DFT results

r2SCAN+rVV10 run on hexagonal tungsten(IV) selenide in No. 187 finished: mean electron effective mass = 0.53 m_e
SCAN+rVV10 run on NaBaTiBiO6 in F-43m, +0.5% biaxial strain in the (001) plane (remark: doubtful) finished: mean electron effective mass = 0.35 m_e
TPSS run on orthorhombic zirconium trisulphide in No. 63, under an applied pressure of 1.5 GPa finished: mean electron effective mass = 0.73 m_e
SOGGA11 run on monoclinic CBr3F3Ge in No. 12 finished: mean electron effective mass = 1.79 m_e
r²SCAN run on monoclinic RbNbCl6 in No. 12 (remark: doubtful) finished: mean electron effective mass = 1.92 m_e
r²SCAN run on Al5Ga3N8 in C222, +1.5% uniaxial strain along [100] finished: mean electron effective mass = 0.35 m_e
HSE run on tetragonal ScB4N5 in No. 82 finished: mean electron effective mass = 1.82 m_e
r²SCAN run on LiCoC4O4 in I-4m2 finished: mean electron effective mass = 1.67 m_e
DFT-LDA run on In2GaAlP4 in R3m, +1.6% biaxial strain in the (0001) plane, other dimensions held finished: mean electron effective mass = 0.09 m_e
r²SCAN run on monoclinic Bi2InS4I in No. 12, under biaxial strain of +1.5% in the (001) plane finished: mean electron effective mass = 0.38 m_e
HSE run on triclinic Al5GaN5As in No. 1 finished: mean electron effective mass = 0.27 m_e
r²SCAN run on orthorhombic K2CdSiTe4 in No. 42, under biaxial strain of +0.75% in the (010) plane (remark: doubtful) finished: mean electron effective mass = 0.60 m_e
GGA-PBEsol run on rhombohedral Li5HF4 in No. 166, under biaxial strain of +4.5% in the (0001) plane finished: mean electron effective mass = 0.75 m_e
r²SCAN run on Ge4Sn2STe5 in P3m1 finished: mean electron effective mass = 0.23 m_e
r2SCAN+rVV10 run on C14H10N4O4 in P-1 finished: mean electron effective mass = 3.94 m_e
rVV10 run on triclinic C14H12N2S4 in No. 2, under an applied pressure of 2 GPa (remark: doubtful) finished: mean electron effective mass = 2.12 m_e
GGA-PBEsol run on rhombohedral BaCa2Sc4O9 in No. 166 finished: mean electron effective mass = 0.61 m_e
r²SCAN run on orthorhombic magnesium tetraboride in No. 62, under biaxial strain of +1.2% in the (001) plane finished: mean electron effective mass = 0.44 m_e
GGA-PBEsol run on rhombohedral BaSrScSbO6 in No. 146 finished: mean electron effective mass = 0.61 m_e
revTPSS run on CsCl-type baria finished: mean electron effective mass = 0.45 m_e; vs measured: BaO (phase not stated): electron mass = 0.59 m_e (600 K, Hall mobility)
r2SCAN+D3(BJ) run on triclinic elemental nitrogen in No. 2, under an applied pressure of 1 GPa finished: mean electron effective mass = 1.12 m_e
GGA-PBEsol run on anatase-type zirconium oxide finished: mean electron effective mass = 0.61 m_e
r2SCAN+D3(BJ) run on monoclinic C7H4BrNS in No. 4, under an applied pressure of 4.5 GPa finished: mean electron effective mass = 1.35 m_e
HSE run on tetragonal LiAgIn2Se4 in No. 82 finished: mean electron effective mass = 0.17 m_e
GGA-PBEsol run on tetragonal LaScAl2O6 in No. 123, under an applied pressure of 6 GPa finished: mean electron effective mass = 0.72 m_e
GLLB-SC run on open-framework elemental silicon (Si24), +1.6% [001] uniaxial strain (remark: doubtful: the result may have an error that comes from the set-up or the analysis) finished: mean electron effective mass = 0.30 m_e; vs measured: unstrained Si (Fd-3m): electron mass = 0.26 mₑ (a conductivity mass)
PBEsol+SOC run on triclinic C14H26NiO6 in No. 2 (remark: doubtful) finished: mean electron effective mass = 8.76 m_e
r2SCAN+rVV10 run on orthorhombic C4H12Si in No. 62 finished: mean electron effective mass = 0.58 m_e
rSCAN run on tetragonal Sn3Pb5O8 in No. 107 finished: mean electron effective mass = 0.33 m_e
r2SCAN+D3(BJ)-ATM run on orthorhombic La4PtO8 in No. 65, under an applied pressure of 6 GPa finished: mean electron effective mass = 0.57 m_e
r2SCAN+D3(BJ) run on COSe in R3m, at 4 GPa finished: mean electron effective mass = 1.21 m_e
r²SCAN run on KLiSn4Cl10 in I422, at 4.5 GPa finished: mean electron effective mass = 0.46 m_e